When NaNiO2 (C2/m) is measured, the bulk modulus is 119.6 GPa (monoclinic Jahn-Teller distorted layered, 290 K, high-pressure neutron powder diffraction). Within DFT (LDA), O'3-NaNiO2 [C2/m] is found to have a bulk elastic modulus of 140 GPa. LiCaAlF6 [P-31c] was studied in B3LYP, where its bulk elastic modulus equals 69 GPa.